Computed values

Crystal & Symmetry & System & Theory & Formation energy [eV per atom] & lab value \\
\hline
Ba3V2O3S4 & P63 & - & r2SCAN & -2.42 & - \\
Ti$_{4}$SiN$_{3}$ & P6$_{3}$/mmc & - & r2SCAN & -1.63 & - \\
Bi3SbS6 & R3m & - & HSE06+D3 & -0.34 & - \\
Ag2BeSnTe4 & I-42m & - & r2SCAN+rVV10 & -0.18 & - \\
Ba$_{8}$Co$_{7}$O$_{21}$ & Cc & - & r2SCAN+U & -2.02 & - \\
Sc$_{4}$Te$_{5}$ & I4/m & - & r2SCAN+rVV10 & -1.41 & - \\
LiFe2P2 & I4/mmm & - & r2SCAN & -0.47 & - \\
La$_{27}$MgIr$_{17}$ & P1 & - & r2SCAN & -0.69 & - \\
CrCl$_{2}$F & Immm & - & r2SCAN+U+rVV10 & -1.95 & - \\
Y$_{3}$Cu$_{2}$Ga$_{9}$ & Immm & - & r2SCAN & -0.54 & - \\
double perovskite Sr2MgUO6 & - & - & r2SCAN & -3.31 & - \\
CaAgBi2 & P4/nmm & - & r2SCAN+rVV10 & -0.44 & - \\
Zr$_{14}$Al$_{28}$C$_{35}$N & R3 & treated as non-magnetic & r2SCAN & -0.50 & - \\
monoclinic Sr$_{2}$ScSbO$_{6}$ & - & - & r2SCAN+rVV10 & -3.04 & - \\
CaCu$_{5}$In & R-3m & - & r2SCAN & -0.16 & - \\
Bi$_{2}$GeTe$_{4}$ & R-3m & - & vdW-DF-cx & -0.18 & formation enthalpy -0.2218 eV/atom (powder, 298 K, EMF of concentration cells) \\
Ce2Zn & I4/mmm & - & r2SCAN & -0.13 & - \\
ordered Zr$_{0.75}$Ti$_{0.25}$ & Pm-3m & - & r2SCAN & 0.10 & - \\
Ba3Ir(CN)3 & P63/m & - & HSE06 & -0.68 & - \\
perovskite ErVO$_{3}$ & - & - & HSE06 & -3.31 & - \\
wittichenite-type Cu$_{3}$SbS$_{3}$ & - & - & r2SCAN & -0.27 & Cu3SbS3 (phase not stated): formation enthalpy -189.3 kJ/mol (298 K, EMF) \\
Ga$_{17}$AlO$_{18}$(AsO$_{4}$)$_{6}$ & P1 & - & r2SCANh & -1.90 & - \\
Rb$_{2}$Zn$_{3}$F$_{8}$ & R-3m & - & r2SCAN+rVV10 & -2.72 & - \\
La$_{5}$Ge$_{3}$ & P6$_{3}$/mcm & - & r2SCAN & -0.81 & - \\